First-principles data

Q: What does PBEsol give for orthorhombic GeSiO$_4$ [Cmmm, no. 65] (constrained to the SnSiO$_4$ lattice)?
A: The mean electron effective mass is 0.21 electron masses.

Task: estimate the AM05 result for half-Heusler ScNiSb [F-43m, no. 216] (-0.5% (111) biaxial strain).
Answer: mean electron effective mass 0.84 electron masses

Q: What does PBEsol give for cubic PbF$_2$ [Fm-3m, no. 225] (remark: doubtful)?
A: The transverse speed of sound in a polycrystal is 1.742 km/s and the elastic Debye temperature is 226.9 K.
Measurements on PbF2 (Fm-3m) find a transverse speed of sound of 1.7 km/s (fluorite, single crystal, 298 K, Hill average of single-crystal constants, resonance) and a Debye temperature of 218.8 K (fluorite, 298 K, from elastic constants, from room-temperature elastic constants, Hill average, resonance).

Q: What does r2SCAN give for NaSbF6 [Fm-3m] (+1.5% uniaxial strain along [111]) (remark: doubtful)?
A: The shortest distance from Na to its first shell of neighbours is 2.248 Å, the longest distance from Na to its first shell of neighbours is 2.248 Å and the mean transverse strain is -0.669 %.

Q: What does PET-OMAD-S+D3(BJ) (machine-learned potential) give for InGaAlP3 [P3m1] (+1.6% uniaxial strain along [0001])?
A: The mean lattice thermal conductivity at 300 K is 31.20 W/(m K), the lattice thermal conductivity across the c axis at 300 K is 35.31 W/(m K), the lattice thermal conductivity along the c axis at 300 K is 22.97 W/(m K) and the mean lattice thermal conductivity at 300 K with a single isotope of each element is 31.71 W/(m K).

Q: What does PET-OMAD-S (machine-learned potential) give for cubic WRe [Pm-3m, no. 221]?
A: The longitudinal speed of sound in a polycrystal is 4.717 km/s, the transverse speed of sound in a polycrystal is 2.122 km/s and the elastic Debye temperature is 287.9 K.
When W0.50Re0.50 (alloy, D8b (sigma), P42/mnm) is measured, the Debye temperature is 327 K (calorimetric, low-temperature limit).

Task: estimate the PBE result for orthorhombic In [Cmce, no. 64].
Answer: volume 29.8 Å³ per atom
Measurements on In (I4/mmm) find a volume of 25.49 Å³/atom (diffraction).

Q: What does PET-MAD-S 1.6+D3(BJ) (machine-learned potential) give for zinc blende BP [F-43m, no. 216] (+2.4% uniaxial strain parallel to [001])?
A: The energy relative to the unstrained cell is 6.343 meV/atom and the uniaxial stress, positive in tension is 7.347 GPa.

Task: estimate the r2SCAN result for Heusler HfNi$_2$Ga.
Answer: density of states within about 0.2 eV of the Fermi level 0.658 states/eV per atom and mean Fermi velocity 3.748 10⁵ m/s

Q: What does PBEsol give for rock-salt ScN [Fm-3m] (+2.25% biaxial strain in the (001) plane)?
A: The density of states within about 0.2 eV of the Fermi level is 0.026 states/eV per atom, the energy relative to the unstrained cell is 15.46 meV/atom and the mean in-plane stress, positive in tension is 9.351 GPa.

Q: What does PBEsol give for MoAl2 [P4/mmm]?
A: The density of states within about 0.2 eV of the Fermi level is 0.492 states/eV per atom, the mean Fermi velocity is 4.284 10⁵ m/s, the Drude plasma energy (mean over directions) is 3.858 eV, the Drude plasma energy (in the basal plane) is 3.957 eV, the Drude plasma energy (along c) is 3.651 eV and the resistivity times mean free path, ρλ (mean over directions) is 15.44 10⁻¹⁶ Ω m².

Task: estimate the PBEsol result for CaCN2 [R-3m] (on the lattice of CdCN2) (remark: without LO-TO splitting).
Answer: highest zone-center phonon frequency 2138 cm⁻¹
In the lab, unstrained CaCN2 (R-3m) shows a highest zone-centre phonon of 2031 cm⁻¹ (powder, IR absorption).

Q: What does r2SCAN give for SnB3 [R-3m]?
A: The bulk modulus is 134 GPa.

Task: estimate the r2SCAN result for monoclinic CoAl$_5$ [P2/m, no. 10].
Answer: lowest optical phonon at the zone centre (negative if imaginary) 115.7 cm⁻¹

Task: estimate the GW (G₀W₀@PBE) result for rutile SnO$_2$ (+3% (001) biaxial strain).
Answer: calculated band gap 2.08 eV
In the lab, unstrained SnO2 (tetragonal, P42/mnm) shows a band gap of 3.6 eV.

Task: estimate the MACE-MPA-0 (machine-learned potential) result for hexagonal TiMoAlC [P6$_3$mc, no. 186].
Answer: bulk modulus 196 GPa